First-principles data

[r2SCAN+D3(BJ)] Bi2Te3-type In2Te3, ε_[11-20] = +4.5%, uniaxial (remark: without LO-TO splitting): highest-frequency Γ mode without LO–TO splitting = 153 cm-1
[rVV10] Mo2Co (I4/mcm): average DOS within approximately ±0.2 eV of the Fermi level = 1.144 states/eV per atom
[r²SCAN] orthorhombic PtCuPd4Fe2 (Cmmm), under 8 GPa: maximum distance from Pt to its first-shell neighbors = 2.722 Å, volumetric strain = -3.758 %
[HSE] rhombohedral Ti2WV2 (R-3m): calculated energy gap = 0.0 eV
[WC] tetragonal La2C (P4/mmm): average DOS within approximately ±0.2 eV of the Fermi level = 0.841 states/eV per atom, average band velocity magnitude at EF = 3.725 10⁵ m/s
[PBEsol+SOC] tetragonal FePdOTe (P4/nmm), ε_[110] = -1.5%, uniaxial: calculated energy gap = 0.0 eV
[TASK] LuAlTa2O8 (P2/m): harmonic average of the effective mass of holes over crystal directions = 2.912 m_e
[GGA-PBEsol] monoclinic Ta2ZrB (C2/m): volume = 17 Å³/atom
[PET-OMat-S (machine-learned potential)] W3Pd (Pm-3n): K0 = 259 GPa
[r²SCAN] Hg5MgS4Te2 (P3m1): lowest zone-center optical phonon frequency (negative if imaginary) = 12.77 cm-1
[r²SCAN] α-Si3N4 (P31c), biaxially strained by +1.5% in the (11-20) plane: static dielectric constant = 8; vs measured: unstrained Si3N4 (α, P31c): static permittivity = 7.68 (CVD, at 35 GHz, density 3.15 g/cm3)
[PET-MAD-S 1.6+D3(BJ) (machine-learned potential)] rhombohedral MgSrS2O8 (R-3) (remark: without LO-TO splitting): highest-frequency Γ mode without LO–TO splitting = 1166 cm-1
[PET-OMat-S (machine-learned potential)] monoclinic RhV (P2/m), biaxially strained by +1% in the (001) plane: lowest zone-center optical phonon frequency (negative if imaginary) = 109.4 cm-1
[HSE] cubic ZrBaO3 (Pm-3m): calculated energy gap = 4.7 eV; vs measured: band gap = 5.0 eV (perovskite, powder, optical spectroscopy)
[SevenNet-l3i5+D3(BJ) (machine-learned potential)] tetragonal LaOF: volume = 16 Å³/atom; vs measured: volume = 16.32 Å³/atom (diffraction)
[DFT-LDA] cubic RhRuHf2 (Fm-3m), using the Ti2RuRh cell parameters: average DOS within approximately ±0.2 eV of the Fermi level = 0.626 states/eV per atom, average band velocity magnitude at EF = 4.672 10⁵ m/s
[N12] tetragonal CaKBN2 (I-4m2) (remark: without LO-TO splitting): highest-frequency Γ mode without LO–TO splitting = 1700 cm-1
[r²SCAN] orthorhombic MoHf2CN2 (Imm2): average DOS within approximately ±0.2 eV of the Fermi level = 0.372 states/eV per atom, isotropically averaged Drude plasma energy = 4.666 eV, product of resistivity and electron mean free path, averaged over directions = 12.80 10⁻¹⁶ Ω m²
[SevenNet-0 (machine-learned potential)] Nb4CuSn (I422): ΔHf = 0.0 eV atom⁻¹
[GGA-PBEsol] cubic AuLaNaP (F-43m): volume = 22 Å³/atom
[rSCAN] tetragonal ZnNa2SiTe4 (I-4): calculated direct gap Eg,dir = 2.203 eV
[PET-MAD-S 1.6 (machine-learned potential)] trigonal RhSrLiF6 (P312): volume = 14 Å³/atom
[optB88-vdW] tetragonal Ti2Ba3S7 (I4/mmm): average DOS within approximately ±0.4 eV of the Fermi level = 0.244 states/eV per atom
[GGA-PBEsol] CsMgI3 (P63/mmc) (remark: without LO-TO splitting): highest-frequency Γ mode without LO–TO splitting = 273 cm-1
[r²SCAN] trigonal LaCa2O3 (P-3m1): ΔHf = -3.1 eV atom⁻¹
[r²SCAN] rhombohedral In6AuAg2Ni3 (R-3): average DOS within approximately ±0.4 eV of the Fermi level = 0.449 states/eV per atom, highest phonon frequency at q = 0 for the cell used in the calculation = 221.1 cm-1, alloy formation enthalpy from the P-3m1 parent compounds NiAuIn2 and NiAgIn2 = 1.800 meV per atom
[SevenNet-l3i5 (machine-learned potential)] K2NaInBr4 (P2/m): lowest zone-center optical phonon frequency (negative if imaginary) = 32.60 cm-1
[GGA-PBEsol] orthorhombic IrNiSc2 (Cmmm) (remark: doubtful: it relaxed to a cell whose proportions differ from the given one's by over 8%): average DOS within approximately ±0.4 eV of the Fermi level = 0.522 states/eV per atom, highest phonon frequency at q = 0 for the cell used in the calculation = 288.3 cm-1
[SCAN+rVV10] monoclinic SnPd4 (P2/m): calculated energy gap = 0.0 eV
[PET-MAD-S 1.6 (machine-learned potential)] orthorhombic IrAsTe (Pca2_1): K0 = 134 GPa
[HISS] orthorhombic AlYO3, biaxially strained by -1.6% in the (001) plane: calculated energy gap = 8.1 eV
[SevenNet-0 (machine-learned potential)] Ge3Si3C2 (Pmm2), at 1.5 GPa (remark: doubtful: it relaxed to a cell whose proportions differ from the given one's by over 8%): lowest zone-center optical phonon frequency (negative if imaginary) = 86.39 cm-1